Simulation summary

C4H4F3LiO6S [P21/c] was studied in r2SCAN+rVV10, where its mean atomic volume equals 11 A^3/atom. Experiment gives it a volume of 11.26 Å³/atom (110 K, diffraction).